vdW-DF3-opt2 run on Pt2Tm [Fd-3m] finished: formation energy = -1.12 eV/atom
revPBE+D3 run on orthorhombic ZnCu2SiS4 finished: formation energy = -0.55 eV/atom
HSE06+D3 run on ordered GaSn0.5Ge0.5S3 [Fdd2] (remark: D3 may have made this false; it relaxed far from the starting structure) finished: formation energy = -0.59 eV/atom
PBE0 run on Tl3AsS4 fangite finished: formation energy = -0.36 eV/atom
r2SCAN+D4 run on C15 Pt2Ce finished: formation energy = -1.12 eV/atom
PBE run on plattnerite (PbO2) finished: formation energy = -0.78 eV/atom; vs expt.: formation enthalpy -277.4 kJ/mol (plattnerite, 298.15 K)
r2SCAN0 run on α-Sr3P2O8 finished: formation energy = -3.22 eV/atom; vs expt.: formation enthalpy -985.4 kcal/mol (298 K)
HSE06+D3 run on CrSc3O6 [R-3] finished: formation energy = -3.47 eV/atom
revTPSS run on AlYO3 perovskite finished: formation energy = -3.42 eV/atom; vs expt.: formation enthalpy -1813.4 kJ/mol, or -3.7589 eV/atom (perovskite, 298 K)
r2SCAN+D3 run on cubic BAs [F-43m] finished: formation energy = -0.12 eV/atom
r²SCAN run on AlB2-type MgB2 finished: formation energy = -0.18 eV/atom; vs expt.: formation enthalpy -55.66 kJ/mol, or -0.1923 eV/atom (calorimetry)
vdW-DF2 run on InCdCsTe3 [C2/c] finished: formation energy = -0.69 eV/atom
OFR2 run on BiPS4 [Ibca] finished: formation energy = -0.33 eV/atom
BLYP run on spinel Mn2ZnO4 finished: formation energy = -1.74 eV/atom; vs expt.: formation enthalpy -1337 kJ/mol (hetaerolite, 298.15 K)
PBE+U run on 6H-B NiBa3Sb2O9 finished: formation energy = -2.29 eV/atom
BLYP run on Ba2YCu4O8 [Cmmm] finished: formation energy = -1.78 eV/atom
PET-OMat (a learned potential that was trained on PBE), at its own relaxed structure and not DFT's run on Ni2NbAl [Fm-3m] finished: formation energy = -0.43 eV/atom
LDA run on CsCl-type CsBr finished: formation energy = -1.84 eV/atom; vs expt.: formation enthalpy -94.3 kcal/mol, or -2.04 eV/atom (CsCl type, 298 K)
r²SCAN run on AlHfAu2 [Fm-3m] finished: formation energy = -0.52 eV/atom
PBE+D3 run on Mn5Si3O12 [Ia-3d] (remark: D3 may have made this false) finished: formation energy = -2.08 eV/atom
vdW-DF2 run on alpha-BeH2 [Ibam] finished: formation energy = -0.25 eV/atom; vs expt.: BeH2 (phase not stated): formation enthalpy -4.6 kcal/mol (298.15 K)
PBEsol run on Pd2ZrGa [Fm-3m] finished: formation energy = -0.76 eV/atom
r2SCAN0 run on UAs2 [P4/nmm] finished: formation energy = -1.34 eV/atom; vs expt.: formation enthalpy -252 kJ/mol, or -0.8706 eV/atom (298 K)
HSE06+D3 run on Y5Pb3 [P63/mcm] finished: formation energy = -0.81 eV/atom; vs expt.: formation enthalpy -519 kJ/mol (give or take 0.037, by direct synthesis calorimetry)